{"compound": "Mo3TiSTe7", "space_group": "Pm", "system": "bromine incorporated on the tellurium sublattice (Br_Te) (site 1 of 7), on 1 of 14 sublattice sites", "method": "rVV10", "energy of substitution [eV]": -0.25}
{"compound": "RuTa2", "space_group": "P4/mmm", "system": "(110) surface, film 9.0 angstroms in thickness", "method": "DFT (LDA)", "near-Fermi-level density of states (DOS, window half-width ≈ 0.2 eV) [states/eV per atom]": 0.948}
{"compound": "Sr2Cu2GeSi", "space_group": "P4mm", "method": "DFT-PBEsol", "V/N [A^3/atom]": 21.3}
{"compound": "SrPdZnGa2", "space_group": "I-4m2", "method": "PET-OMat-S (machine-learned potential)", "K0 [GPa]": 61}
{"compound": "AlTaTiC", "space_group": "P-6m2", "method": "r2SCAN+rVV10", "near-Fermi-level density of states (DOS, window half-width ≈ 0.4 eV) [states/eV per atom]": 0.318}
{"compound": "PdTiSi", "space_group": "Pnma", "system": "(010) surface, film 5.6 angstroms in thickness", "method": "PET-OMAD-S+D3(BJ) (machine-learned potential)", "E_surf [J/m²]": 3.19}
{"compound": "zinc-blende CdTe", "system": "palladium incorporated on the cadmium sublattice (Pd_Cd), on 1 of 16 sublattice sites", "method": "r2SCAN+rVV10", "remark": "doubtful", "energy of substitution [eV]": 1.81}
{"compound": "Ga2Se2Te", "space_group": "I4_1md", "system": "bismuth incorporated on the tellurium sublattice (Bi_Te), on 1 of 6 sublattice sites", "method": "DFT-PBEsol", "energy of substitution [eV]": 1.19}
{"compound": "Ta3Ir2PdGaAl2", "space_group": "Amm2", "method": "MN15-L", "near-Fermi-level density of states (DOS, window half-width ≈ 0.4 eV) [states/eV per atom]": 0.466}
{"compound": "ScSiTe3", "space_group": "P-31m", "method": "PET-OMat-S+D3(BJ) (machine-learned potential)", "remark": "without LO-TO splitting", "top zone-centre optical mode [cm⁻¹]": 500}
{"compound": "Al2InNAs2", "space_group": "P3m1", "system": "(11-20) surface, film 7.7 angstroms in thickness", "method": "r2SCAN+rVV10", "calculated energy gap [eV]": 1.22}
{"compound": "Zn3MgS4", "space_group": "P3m1", "method": "DD-r2SCANH", "calculated largest energy gap near the Fermi level [eV]": 4.188, "calculated energy separation between the highest filled and lowest empty states [eV]": 4.188, "experiment": "Zn0.75Mg0.25S (alloy, P63mc): band gap = 3.95 eV (film, 300 K, optical transmission)"}